{"formula": "ordered Hf0.5Ti0.5SSe", "sg": "Pm", "case": "2D form, 3L", "xc": "r2SCAN+rVV10", "EA [eV]": 5.58}
{"formula": "(110)-oriented zinc-blende AlAs surface", "sg": "F-43m", "case": "12.2 Å thin film", "experiment": "AlAs (F-43m): electron affinity 3.5 eV (approximate value)", "xc": "r²SCAN", "EA [eV]": 4.27}
{"formula": "(100)-oriented ordered Hf0.5Ti0.5O2 surface", "sg": "C2/m", "case": "15.0 Å thin film", "xc": "GGA-PBEsol", "EA [eV]": 4.06}
{"formula": "ZnO", "case": "(10-10)-oriented slab, thickness t ≈ 8 Å", "xc": "GGA-PBEsol", "EA [eV]": 4.87}
{"formula": "(11-20)-oriented Ga3As2Sb surface", "sg": "P3m1", "case": "8.3 Å thin film", "xc": "LAK", "EA [eV]": 3.82}
{"formula": "(100)-oriented ordered Si0.5Ge0.5 surface", "sg": "Ama2", "case": "9.8 Å film with H-terminated surfaces", "xc": "GGA-PBEsol", "EA [eV]": 3.57}
{"formula": "HfS2", "case": "2D form", "xc": "LDA", "EA [eV]": 5.42}
{"formula": "In4Ga2Se5S", "case": "2D form", "xc": "GGA-PBEsol", "remark": "doubtful", "EA [eV]": 4.28}
{"formula": "SnSe2", "case": "neutral tin vacancy in a sheet, calculated in a cell of 36 atoms", "xc": "HSE06", "EA [eV]": 5.88}
{"formula": "(010)-oriented HfSiO4 surface", "sg": "Cmmm", "case": "6.5 Å thin film", "xc": "BLYP", "EA [eV]": 4.92}
{"formula": "In2SeS", "case": "sheet", "xc": "HSEsol", "remark": "doubtful", "EA [eV]": 4.24}
{"formula": "(0001)-oriented InGaO3 surface", "sg": "R-3", "case": "18.6 Å thin film", "xc": "HSE06@PBE", "EA [eV]": 3.89}
{"formula": "Al4C2Si", "case": "(11-20)-oriented slab, ca. 7 Å thick, in the ordered crystal's own setting, outermost Si sites occupied by Sn", "xc": "GGA-PBEsol", "EA [eV]": 4.08}
{"formula": "Hf3S4Se2", "sg": "C2/m", "case": "2D form, 1 layer thick", "xc": "rev-vdW-DF2", "EA [eV]": 5.26}
{"formula": "(11-20)-oriented TiBi2AlO6 surface", "sg": "R-3", "case": "11.1 Å thin film", "xc": "GGA-PBEsol", "EA [eV]": 3.66}
{"formula": "(100)-oriented ordered Ge0.5Si0.5O2 surface", "sg": "P21", "case": "4.4 Å thin film", "xc": "PBE+D3(BJ)", "EA [eV]": 4.08}
{"formula": "(100)-oriented In3AsSb2 surface", "sg": "I-4m2", "case": "4.5 Å thin film", "xc": "LAK", "EA [eV]": 3.73}
{"formula": "ordered In0.5Ga0.5Se", "sg": "P63mc", "case": "2D form, 1 layer thick", "xc": "optB86b-vdW", "remark": "doubtful", "EA [eV]": 4.42}
{"formula": "TiO2", "case": "(110)-oriented slab, thickness t ≈ 10 Å", "xc": "HSE03", "EA [eV]": 5.72}
{"formula": "Ge3N4", "case": "(0001)-oriented slab, approx. thickness 8 Å, Sb instead of the outermost N", "xc": "HSE06@PBE", "EA [eV]": 4.35}
{"formula": "(001)-oriented scheelite ZrGeO4 surface", "case": "8.0 Å thin film", "xc": "GGA-PBE", "EA [eV]": 3.85}
{"formula": "2H-WS2", "sg": "P63/mmc", "case": "2D form, 1 layer thick", "experiment": "WS2 (R3m): electron affinity 3.62 eV (film, 1 layer, inverse photoemission with UPS)", "xc": "PBE0@PBE", "EA [eV]": 3.21}
{"formula": "(11-20)-oriented ordered YSc0.5Ga0.5N2 surface", "sg": "R3m", "case": "6.6 Å thin film", "xc": "GGA-PBEsol", "EA [eV]": 2.06}
{"formula": "(100)-oriented Li2CaGeO4 surface", "sg": "I-42m", "case": "12.8 Å thin film", "xc": "PBE+D3(BJ)", "EA [eV]": 3.41}